First-principles data

Within v2-sregTM, Au1 Ca2 Co3 (space group R-3m) is found to have a net moment of 0.6 μB/atom.

F6 Fe1 Mg1 (space group R-3) ((0001) in-plane biaxial strain of +1.6%) was studied in DFT (r2SCAN) (remark: doubtful: two programs disagree under PBEsol), where its net moment equals 0.5 μB/atom.

Ca5 O6 V1 (space group C2/m) was studied in vdW-DF-C09 (remark: not the ground state), where its net moment equals 0.2 μB/atom.

Within r2SCAN+rVV10, L10 FePt (space group P4/mmm) (ε_[100] = +1%, uniaxial) is found to have a net moment of 1.8 μB/atom. In the lab, unstrained FePt (P4/mmm) shows a net moment of 1.7 μB/atom.

Ni2 O4 Pb1 (space group Fd-3m) was studied in PBEsol+U, where its net moment equals 0.6 μB/atom.

Within DFT-PBEsol, Ca1 Co1 P2 Rh1 (space group I-4m2) is found to have a net moment of 0.1 μB/atom.

Within r2SCAN+rVV10, Ga1 Mn1 Ru2 (space group Fm-3m) (in the unit cell of Co2MnGa) is found to have a net moment of 0.5 μB/atom.

CaNi4O8 (space group R-3m) (-0.5% uniaxial strain along [0001]) was studied in v2-sregTM, where its net moment equals 0.1 μB/atom.

FePdCu2 (space group P4mm) was studied in WC, where its net moment equals 0.8 μB/atom.

Within DFT-PBEsol, Al4 Cu1 Ni1 Rh6 (space group I4/mmm) ((100) in-plane biaxial strain of -0.75%) is found to have a net moment of 0.1 μB/atom.

A15 Fe ((001) in-plane biaxial strain of -1.2%) was studied in optB86b-vdW, where its net moment equals 2.2 μB/atom. Measurements on unstrained Fe (bcc, Im-3m) find a saturation moment per atom of 2.2 μB.

MnCo2Ni2 (space group C2/m) was studied in HISS, where its net moment equals 1.8 μB/atom.

Within DFT (LDA), Fe2 Pd1 Pt1 (space group P4/mmm) is found to have a net moment of 1.5 μB/atom.

Within hybrid DFT (HSE06), In1 Mn1 Sn1 (space group Pmmm) is found to have a net moment of 0.0 μB/atom.

Within DFT-PBEsol, B2 Eu1 (space group I4/mmm) (in the unit cell of EuC2) is found to have a net moment of 2.2 μB/atom.

Co3 In1 N1 (space group Pm-3m) was studied in AM05+U, where its net moment equals 0.5 μB/atom.